{"compound": "tetragonal NiWZr2", "space_group": "P4/mmm", "method": "SevenNet-l3i5 (machine-learned potential)", "volume per atom [Å^3/atom]": 17.7}
{"compound": "Sc2Cd", "space_group": "P63/mmc", "method": "r2SCAN-L", "volume per atom [Å^3/atom]": 22.7}
{"compound": "Cs2Al2As2S", "space_group": "C2/m", "system": "at 8 GPa", "method": "GGA-PBEsol", "calculated E_gap [eV]": 1.33}
{"compound": "monoclinic trilithium tantalate", "space_group": "C2/m", "system": "-1% biaxial strain in the (001) plane", "method": "DD-PBE0", "calculated direct band gap [eV]": 4.738, "experiment": "unstrained Li3TaO4 (alloy, Fm-3m): smallest direct gap 4.95 eV (diffuse reflectance)"}
{"compound": "CaMg2H6", "space_group": "P4/mmm", "system": "+0.8% biaxial strain in the (110) plane", "method": "LDA", "ε(0)": 12.7}
{"compound": "trigonal AlN3ScY", "space_group": "P3m1", "method": "LDA", "remark": "doubtful: it includes the strain energy of another functional's geometry", "ΔH_f [eV per atom]": -1.82}
{"compound": "HfPd2Au", "space_group": "I4/mmm", "method": "r²SCAN", "mass density [g/cm^3]": 14.82, "average nearest-neighbor distance [Å]": 2.856, "unit-cell edge length a [Å]": 4.040, "c [Å]": 8.074, "mean Au-site bond distance (CN = 12) [Å]": 2.856}
{"compound": "monoclinic Mg2Pd2Sc", "space_group": "C2/m", "method": "HSE", "volume per atom [Å^3/atom]": 17.7}
{"compound": "Ba3Sc2Cu2O5Se2", "space_group": "I4/mmm", "method": "SevenNet-0 (machine-learned potential)", "remark": "doubtful: the cell is unstable against strain in DFT", "elastic constant C44 [GPa]": 32.73, "Poisson's ratio ν_H in the Hill approximation": 0.298, "polycrystalline longitudinal elastic wave velocity v_l [km/s]": 4.528, "polycrystalline transverse sound velocity [km/s]": 2.429, "Debye temperature derived from elastic moduli [K]": 308.5}
{"compound": "monoclinic Bi3Fe2Ni2SbZr4", "space_group": "C2", "method": "HSE", "calculated direct band gap [eV]": 1.431}
{"compound": "Ga8Sb5As3", "space_group": "I-4m2", "method": "r²SCAN", "mass density [g/cm^3]": 5.449, "average nearest-neighbor distance [Å]": 2.536, "unit-cell edge length a [Å]": 8.431, "c [Å]": 11.93, "average distance from As to its 4 nearest neighbors [Å]": 2.512, "average distance from Sb to its 4 nearest neighbors [Å]": 2.626}
{"compound": "rhombohedral AsHMg2", "space_group": "R-3m", "method": "LDA", "volume per atom [Å^3/atom]": 15.0}
{"compound": "delafossite CuLaO2", "space_group": "R-3m", "system": "+1% uniaxial strain along [11-20]", "method": "HSE", "remark": "without LO-TO splitting", "highest Γ-point phonon frequency [cm-1]": 642, "experiment": "unstrained CuLaO2 (3-layer polytype, R-3m): highest zone-centre phonon 652 cm⁻¹ (powder, Raman)"}
{"compound": "rhombohedral Cr3FeMo2", "space_group": "R-3m", "system": "+1.5% uniaxial strain along [11-20]", "method": "GGA-PBEsol", "volume per atom [Å^3/atom]": 12.5}
{"compound": "monoclinic Ra2S2SeSr", "space_group": "C2/c", "method": "r²SCAN", "mean electronic dielectric constant ε_∞": 4.414, "directionally averaged long-wavelength refractive index": 2.101}
{"compound": "B3 beryllium monosulfide", "system": "+2% biaxial strain in the (110) plane", "method": "PET-OMat-S (machine-learned potential)", "energy difference ΔE with respect to the unstrained lattice [meV per atom]": 7.588, "mean in-plane stress (negative in compression) [GPa]": 4.063}